Simulation summary

According to r²SCAN+rVV10, Th4H3(NH2)N4 (P1, triclinic) has a mean atomic volume of 14 Å3/atom. When CoO2 (Cm) is measured, the volume is 10.12 Å³/atom (diffraction). According to r2SCAN, O1-cobalt dioxide has a mean atomic volume of 10 Å3/atom. According to PBEsol, Y2Ir3Si (yttrium iridium silicide) (P63/mmc, hexagonal) has a mean atomic volume of 17 Å3/atom. At the r2SCAN level, Cs5GdO4 (cesium gadolinium oxide) (Pmmn, orthorhombic) shows a mean atomic volume of 29 Å3/atom. At the r2SCAN level, BaSrPdAg (Pmmn) shows a mean atomic volume of 32 Å3/atom. In the lab, Mg0.5Hg0.5 (Pm-3m) shows a volume of 20.35 Å³/atom (diffraction). According to PBE, ordered Mg0.5Hg0.5 (Pm-3m, cubic) has a mean atomic volume of 21 Å3/atom. According to r2SCAN, Na5InO4 (Pmmn) has a mean atomic volume of 15 Å3/atom. According to rev-vdW-DF2, Ca2HgBr6 (calcium mercury bromide) (Pnnm, orthorhombic) has a mean atomic volume of 32 Å3/atom. As measured, Hg0.5Cd0.5O (C2/m) has a volume of 15.04 Å³/atom (diffraction). At the r²SCAN+rVV10 level, ordered Hg0.5Cd0.5O (P63/mmc, hexagonal) shows a mean atomic volume of 16 Å3/atom. At the r2SCAN level, YWN3 (yttrium tungsten nitride) (Cc, monoclinic) shows a mean atomic volume of 12 Å3/atom. At the r2SCAN level, LaNdAl6 intermetallic (P-6m2, hexagonal) shows a mean atomic volume of 22 Å3/atom. At the PBE level, LaRhSi (lanthanum rhodium silicide) (P4/nmm, tetragonal) shows a mean atomic volume of 21 Å3/atom. At the vdW-DF3-opt2 level, LuSeI (Pmmn, orthorhombic) shows a mean atomic volume of 33 Å3/atom. At the r²SCAN+rVV10 level, LiAgI2 (R-3m) shows a mean atomic volume of 27 Å3/atom. According to r²SCAN+rVV10, SrSc2Se4 (strontium scandium selenide) (Cmcm, orthorhombic) has a mean atomic volume of 24 Å3/atom. At the r2SCAN level, Nd3BiO4Cl4 (Pmm2, orthorhombic) shows a mean atomic volume of 19 Å3/atom. At the r2SCAN level, NpRh2Si2 (I4/mmm) shows a mean atomic volume of 17 Å3/atom. At the r2SCAN level, Ca2MgO2Br2 (I4/mmm) shows a mean atomic volume of 19 Å3/atom. According to r²SCAN+rVV10, rock-salt YBi (Fm-3m) has a mean atomic volume of 31 Å3/atom. Measurements on HfGeS (P4/nmm) find a volume of 17.25 Å³/atom (diffraction). According to r2SCAN, HfGeS (P4/nmm, tetragonal) has a mean atomic volume of 17 Å3/atom. At the r²SCAN+rVV10 level, Sc2Pt2Hg intermetallic (Pmmn, orthorhombic) shows a mean atomic volume of 19 Å3/atom. According to r2SCAN, ErYIr2 (Fm-3m) has a mean atomic volume of 20 Å3/atom. At the r2SCAN level, Ni2Cu2Be3Ge (P4/mmm) shows a mean atomic volume of 10 Å3/atom. At the r²SCAN+rVV10 level, Mg2SiS4 (Fd-3m) shows a mean atomic volume of 19 Å3/atom. According to vdW-DF3-opt2, Cs3I2 (R-3m) has a mean atomic volume of 67 Å3/atom. According to r2SCAN, RbKGe2O3 (R-3m, rhombohedral) has a mean atomic volume of 20 Å3/atom. According to r2SCAN, Mg3V5B12 (magnesium vanadium boride) (P-6m2, hexagonal) has a mean atomic volume of 9 Å3/atom. According to r2SCAN, TiTa2Al2C4 (titanium tantalum aluminum carbide) (R-3m, rhombohedral) has a mean atomic volume of 12 Å3/atom. In experiments on NbSe2Cl2 (P-1), the volume is 23.68 Å³/atom (diffraction). According to r²SCAN+rVV10, NbSe2Cl2 (C2/m, monoclinic) has a mean atomic volume of 23 Å3/atom. According to r2SCAN, CaYTi4Si2 (Amm2) has a mean atomic volume of 20 Å3/atom. At the r2SCAN level, Ti2IrGa8 intermetallic (P4/mmm, tetragonal) shows a mean atomic volume of 16 Å3/atom. At the PBEsol level, YNi2P2 (yttrium nickel phosphide) (P4/nmm, tetragonal) shows a mean atomic volume of 14 Å3/atom.